Benchmark for LiAs (P21/c)

Density
- calculated, r²SCAN+rVV10: 3.82 g/cm³
- calculated, GGA-PBEsol: 3.848 g/cm³
- calculated, r²SCAN: 3.76 g/cm³
- expt.: 3.77 g/cm³ (monoclinic, X-ray)

Volume
- calculated, the RPA on the volume (on r²SCAN's orbitals): 17.89 Å³/atom
- calculated, GGA-PBEsol: 17.66 Å³/atom
- calculated, WC: 17.84 Å³/atom
- calculated, DFT-LDA: 16.92 Å³/atom
- calculated, PET-MAD-S 1.6 (machine-learned potential): 18.05 Å³/atom
- calculated, r²SCAN: 18.09 Å³/atom
- calculated, r²SCAN+rVV10: 17.8 Å³/atom
- expt.: 18.01 Å³/atom (diffraction)